Computed values

1. rock-salt NiO, at 20 GPa: MACE-MPA-0 (machine-learned potential) V/N 8.8 Å3/atom; vs expt.: NiO (Fm-3m) at ambient pressure: volume 9.11 Å³/atom (diffraction)
2. Nb₃Ru₆Co₂Ni [Pmm2]: DFT (PBE) first-shell Ru bond distance (max.) 2.764 Å
3. Zn3SSe2 [P3m1]: DFT (PBEsol) (remark: without LO-TO splitting) top zone-centre optical mode 308 cm^-1
4. RbZn₂AsS [I-4m2]: PBE+D3(BJ)+U (remark: doubtful: the cell is unstable against strain in DFT) single-crystal elastic constant C11 71.81 GPa, single-crystal elastic constant C12 31.03 GPa, single-crystal elastic constant C13 15.17 GPa, single-crystal elastic constant C33 94.97 GPa, single-crystal elastic constant C44 -3.32 GPa
5. ordered W₀.₅Mo₀.₅S₂ [R3m], +3% uniaxial strain along [11-20]: SevenNet-l3i5+D3(BJ) (machine-learned potential) E_strain 7.144 meV per atom, axial stress under uniaxial loading (tensile positive) 4.383 GPa
6. ordered Mg₀.₅Zn₀.₅Se [R3m]: MACE-MPA-0 (machine-learned potential) single-crystal elastic constant C44 17.65 GPa
7. AgBiSe2 [I41/amd]: r2SCAN+rVV10 (remark: doubtful: it includes the strain energy of another functional's geometry) total-energy difference E − E_P4/mmm -57.10 meV per atom
8. Mg₃ReH₇ [P6₃/mmc]: PET-OMAD-S+D3(BJ) (machine-learned potential) V/N 9.2 Å3/atom
9. Na4SnO3 [Cc], -2.4% biaxial strain in the (100) plane, other dimensions held: DFT (PBEsol) harmonic average of the effective mass of holes over crystal directions 1.935 m_e, E_strain 5.824 meV per atom, average of the two in-plane principal stresses (tension taken as positive) -2.272 GPa
10. CuAu-ordered GaSb₀.₅As₀.₅: DFT (r2SCAN) bulk modulus B 61 GPa
11. PbSi₄Ge₅ [I-4m2], -2% biaxial strain in the (001) plane: DFT (r2SCAN) V/N 22.5 Å3/atom
12. Mn₂PCl [R-3m]: DFT (PBE) harmonic average of the effective mass of holes over crystal directions 0.796 m_e, largest local spin magnetic moment μ_spin 3.677 Bohr magnetons
13. NiAuAg₆In₄ [Cm], +2% biaxial strain in the (010) plane: DFT (r2SCAN) DOS near E_F (about ±0.4 eV) 0.346 states/eV per atom, E_strain 4.797 meV per atom, average of the two in-plane principal stresses (tension taken as positive) 2.055 GPa
14. FeSi-type RuGe, +2% biaxial strain in the (111) plane: hybrid DFT (HSE06) (remark: doubtful: the step to a band edge, which was taken from another method's bands, may not hold here) computed bandgap 0.55 eV; vs expt.: unstrained RuGe (B20 cubic, P213): band gap 0.15 eV (ceramic, electrical resistivity)
15. HfO₂ [P4₂/nmc], -0.8% biaxial strain in the (001) plane: PBE0@PBE computed direct gap E_g,dir 7.333 eV; vs expt.: unstrained HfO2 (monoclinic, P21/c): smallest direct gap 5.61 eV (powder, 300 K, diffuse reflectance)
16. PdCo4 [I4/mmm]: MACE-MPA-0 (machine-learned potential) V/N 11.9 Å3/atom